{"compound": "rhenium", "space_group": "P6_3/mmc, #194", "method": "EAM (force field)", "volume [Å³ per atom]": 15}
{"compound": "β-trisilicon tetranitride", "space_group": "P6_3/m, #176", "system": "neutral V_Si, in the nitrogen-rich limit, using a cell of 28 atoms", "method": "PBE+D2", "remark": "doubtful: it includes the strain energy of another functional's geometry", "formation energy [eV]": 8.8}
{"compound": "CFeRuTe", "space_group": "Pmn2_1, #31", "method": "PBE+D3(BJ)", "volume [Å³ per atom]": 16}
{"compound": "face-centered cubic actinium", "system": "(110) face, thickness t = 7.8 Å", "method": "LDA", "remark": "doubtful", "density of states within about 0.2 eV of the Fermi level [states/eV per atom]": 1.865}
{"compound": "rock-salt titanium(IV) carbide", "system": "Ta_Ti, site fraction 1/16", "method": "PBE", "density of states within about 0.4 eV of the Fermi level [states/eV per atom]": 0.177}
{"compound": "diamond (carbon)", "method": "HSE06@PBE", "calculated band gap [eV]": 5.2, "experiment": "band gap 5.3 eV (diamond, 0 K)"}
{"compound": "Br12LiNaNb2", "space_group": "Pc, #7", "system": "Te_Br (site 4 of 12), site fraction 1/24", "method": "PBE+D3(BJ)", "lattice constant a [Å]": 6.456, "lattice constant b [Å]": 7.160, "lattice constant c [Å]": 20.14, "mean distance from the doped site to its nearest neighbour [Å]": 2.668, "change in volume per atom [%]": 1.294}
{"compound": "GeN4Si2", "space_group": "P2_1/m, #11", "system": "(010) face, thickness t = 6.0 Å", "method": "PBE", "electron affinity [eV]": 4.6}
{"compound": "A15 triniobium germanide", "space_group": "Pm-3n, #223", "system": "Bi_Ge, site fraction 1/8", "method": "rev-vdW-DF2", "remark": "doubtful", "density of states within about 0.4 eV of the Fermi level [states/eV per atom]": 0.975}
{"compound": "FeNiPt", "space_group": "P3m1, #156", "system": "(11-20) face, thickness t = 6.6 Å", "method": "r2SCAN", "magnetic moment [μB per atom]": 1.4}
{"compound": "C3Ca2CdN6", "space_group": "C2/m, #12", "method": "MACE-MPA-0 (machine-learned potential)", "volume [Å³ per atom]": 15}
{"compound": "FeB-type hafnium monosilicide", "system": "(100) face, thickness t = 10.3 Å", "method": "r2SCAN+rVV10", "remark": "doubtful: it includes the strain energy of another functional's geometry", "surface energy [J/m²]": 2.8}
{"compound": "S3SeZn4", "space_group": "Cm, #8", "system": "(010) face, thickness t = 7.7 Å", "method": "PBEsol", "electron affinity [eV]": 3.5}
{"compound": "TaW", "space_group": "Cmmm, #65", "method": "RPBE", "density of states within about 0.2 eV of the Fermi level [states/eV per atom]": 0.763, "mean Fermi velocity [10⁵ m/s]": 6.271}
{"compound": "BiF5", "space_group": "I4/m", "method": "r2SCAN+D3(BJ)", "mean electronic relative permittivity": 2.445, "long-wavelength refractive index (mean over directions)": 1.564, "birefringence (extraordinary less ordinary index)": 0.035}
{"compound": "Al2Ga2NPSb2", "space_group": "P2, #3", "method": "MACE-MPA-0 (machine-learned potential)", "remark": "doubtful: the cell and its end members may not have kept one structure", "energy of mixing from GaAlPSb and GaAlNSb in the P2221 structure [meV/atom]": 49.57}
{"compound": "Cu6IrRh", "space_group": "P-6m2, #187", "system": "neutral Ir_Cu (site 1 of 2), supercell size: 24 atoms", "method": "PBE", "density of states within about 0.4 eV of the Fermi level [states/eV per atom]": 0.868}
{"compound": "HgP4", "space_group": "P2_1/c, #14", "method": "PBEsol", "volume [Å³ per atom]": 21}
{"compound": "AlBr2Cl4Sc", "space_group": "P-1, #2", "method": "PBE", "formation energy [eV per atom]": -1.6}
{"compound": "L-SbOF", "space_group": "Pnma", "system": "neutral Sb vacancy, 24-atom cell, from the pure elements", "method": "PBE+D3(BJ)", "remark": "doubtful", "formation energy [eV]": 5.6}
{"compound": "titanium(IV) oxide", "space_group": "Pnma, #62", "system": "(001) face, thickness t = 9.0 Å", "method": "PBE", "ionization energy [eV]": 6.6, "experiment": "TiO2 (P42/mnm): ionisation energy 7.57 eV (single crystal, (001) face, UPS work function plus XPS valence-band edge)"}
{"compound": "MoS8TaW2", "space_group": "P-6m2, #187", "system": "Te_S (site 4 of 4), site fraction 1/24", "method": "PBE+D3(BJ)", "substitution energy [eV]": 1.7}
{"compound": "InTiF4", "space_group": "P-43m", "system": "Pb substituting for In, 1 in 4", "method": "PBEsol", "remark": "doubtful", "largest spin moment on one atom [μB]": 0.730}
{"compound": "L10 iron platinum", "space_group": "P4/mmm, #123", "system": "(110) face, thickness t = 5.7 Å", "method": "EAM (force field)", "surface energy [J/m²]": 2.7}
{"compound": "IrO5W", "space_group": "Pm, #6", "method": "PBE", "magnetic moment [μB per atom]": 0.0}
{"compound": "Al3As3MgMn6", "space_group": "P-6m2, #187", "method": "PBE", "formation energy [eV per atom]": -0.2}
{"compound": "Bi2Ni3Sn2", "space_group": "C2/m, #12", "system": "(001) face, thickness t = 5.2 Å", "method": "vdW-DF", "remark": "doubtful", "work function [eV]": 4.1}
{"compound": "AsGa2P", "space_group": "P3m1, #156", "system": "(11-20) face, thickness t = 3.9 Å", "method": "revPBE", "calculated band gap [eV]": 2.0, "experiment": "bulk AsGa2P (alloy, F-43m): band gap 2.0 eV (300 K)"}
{"compound": "AlCu", "space_group": "P-6m2, #187", "system": "(11-20) face, thickness t = 4.1 Å", "method": "vdW-DF-cx", "remark": "doubtful: it includes the strain energy of another functional's geometry", "surface energy [J/m²]": 1.7}
{"compound": "BaMnGe", "space_group": "P4/nmm", "method": "SevenNet-l3i5 (machine-learned potential)", "remark": "doubtful: it relaxed to a cell whose proportions differ from the given one's by over 8%", "volume [Å³ per atom]": 30, "experiment": "volume 26.73 Å³/atom (diffraction)"}
{"compound": "GeSi11", "space_group": "P-4m2, #115", "system": "neutral V_Si (site 3 of 6), supercell size: 48 atoms", "method": "PBE", "mean outward shift of the defect site's first shell of neighbours [Å]": -0.114, "largest shift of a host atom [Å]": 0.141}
{"compound": "As4S3Se3", "space_group": "Cm, #8", "system": "nanosheet, 2 layers thick", "method": "HSE06@PBE", "remark": "doubtful", "ionization energy [eV]": 5.6}